Computed values

Within LDA, Rh2Sb [Fm-3m] is found to have an E_form of -0.28 eV per atom.
CsPbBr2I [Imma] (Imma-ordered) was studied in PET-OMat-S (machine-learned potential), where its relative energy vs. P4/mmm ordering equals 0.474 meV/atom.
Within SevenNet-l3i5 (machine-learned potential), OsNi2Si [Fm-3m] is found to have an E_form of 0.17 eV per atom.
Ti2SiGe [Pmmm] (pressurized to 5 GPa) was studied in LDA, where its computed Eg equals 0.00 eV.
Y2GeSiO7 [Cm] (-1% biaxial strain in the (010) plane) was studied in SevenNet-l3i5 (machine-learned potential), where its E_strained − E_unstrained equals 1.763 meV/atom and its average in-plane stress (tensile positive) equals -2.012 GPa.
Pb2Si3C3Sn2 [R3m] (in the unit cell of Ge2Si3C3Sn2) was studied in GGA-PBEsol, where its density of states within about 0.2 eV of the Fermi energy equals 0.227 states/eV per atom.
In the lab, Nb3Si (P42/n) shows a density of 7.53 g/cm³ (Ti3P type) and a = 10.23, c = 5.18 Å (Ti3P type). Ti3P-type Nb3Si [P4_2/n] was studied in r²SCAN, where its mass density equals 7.485 g/cm3, its mean NN distance equals 2.589 Å, its a equals 10.23 Å, its c-axis lattice parameter equals 5.206 Å and its average distance from the Nb site to its first coordination shell equals 2.958 Å.
An ultrathin sheet of CdSeMoO6 was studied in WC, where its electron effective mass equals 2.21 m_e.
Within HSE03, MgSc2HfO6 [P-3m1] is found to have a computed Eg of 4.46 eV.
LiNi3Cu3Sn [Amm2] was studied in r²SCAN, where its largest Cu–ligand distance in the first coordination shell equals 2.723 Å.
SbFeO3 [R3c] (↑↓↑↓ spin stacking of (0001) planes) was studied in PBE+U, where its maximum site-projected spin moment equals 4.039 Bohr magnetons.
Fe8Co7Ni [P4/mmm] (+1% biaxial strain in the (001) plane) was studied in GGA-PBE, where its net magnetization equals 2.19 μ_B/atom.
GeBi2Te4 [R-3m] (at 1.5 GPa) was studied in GGA-PBE, where its harmonic average of the effective mass of holes over crystal directions equals 0.052 m_e.
SrAl2HfO6 [I-42m] was studied in SevenNet-0 (machine-learned potential), where its volume equals 10.3 Å³/atom.
W2GeSi3 [Amm2] (-1.5% biaxial strain in the (001) plane) was studied in GGA-PBEsol, where its largest Si–ligand distance in the first coordination shell equals 2.717 Å and its out-of-plane strain ε⊥ for the (001) orientation equals 0.638 %.
rock-salt NbC [Fm-3m] was studied in GGA-PBE, where its density of states within about 0.2 eV of the Fermi energy equals 0.362 states/eV per atom and its average band velocity magnitude at EF equals 8.181 10⁵ m/s.
lanthanum yttriate [P3m1] was studied in r²SCAN, where its computed smallest direct gap equals 4.877 eV.
In4Al3GaO12 [R3] was studied in HSE06@PBE, where its computed Eg equals 3.70 eV.
Within r²SCAN, Si4GeSn3 [P2] ([010] axis strained uniaxially by +2%) is found to have a largest Ge–ligand distance in the first coordination shell of 2.630 Å and a ⟨ε⊥⟩ of -0.556 %.
Within HSE06@PBE, Hf3ZrSe8 [Amm2] (under biaxial strain of -0.5% in the (001) plane) is found to have a computed Eg of 0.94 eV.
CuHFCl [R3m] (under biaxial strain of +1% in the (0001) plane) was studied in LDA, where its electron effective mass equals 0.35 m_e.
When TiO2 (P42/mnm) is measured, the volume is 10.41 Å³/atom (diffraction). Within r²SCAN, titanium(IV) oxide [P4_2/nmc] is found to have a volume of 9.8 Å³/atom.
SrFBr [P6_3/mmc] was studied in revPBE, where its lowest optical-branch frequency at the BZ center (negative for an imaginary mode) equals 58.82 cm-1.
Within PET-OMat-S (machine-learned potential), HfWN2 [P3m1] is found to have a bulk elastic modulus of 207 GPa.